DFT results

Crystal	Space group	System	Theory	Volume per atom [Å³/atom]	expt.
AgNi2BiO4	C2/m, #12	-	PBE+U	15	-
PtCu3Sn4	P2/m, #10	+2% biaxial strain in the (010) plane	DFT-LDA	19	-
Co6TiSiGe5	P6mm, #183	-	DFT-LDA	12	-
Gd2SeS	R-3m	-	SevenNet-l3i5 (machine-learned potential)	23	-
L12 Pt3Mn	Pm-3m, #221	-	GGA-PBE	15	volume = 14.80 Å³/atom (diffraction)
InGaAlP3	P3m1, #156	-	GGA-PBEsol	22	-
Ge2Ga2Te5	P-3m1, #164	-	rVV10	29	-
CdSnSi2O6	C2/c, #15	+1.2% biaxial strain in the (001) plane	r²SCAN	13	-
InGaTe2	P-3m1, #164	-	PBE+D3(BJ)	33	-
AgScNb2O7	I-4m2, #119	at 2.5 GPa	PW91	14	-
rock-salt InN	Fm-3m, #225	-	GGA-PBE	13	InN (P63mc): volume = 15.39 Å³/atom (diffraction)
beta-LiPb	Pm-3m	-	PET-OMat-S (machine-learned potential)	23	volume = 21.84 Å³/atom (diffraction)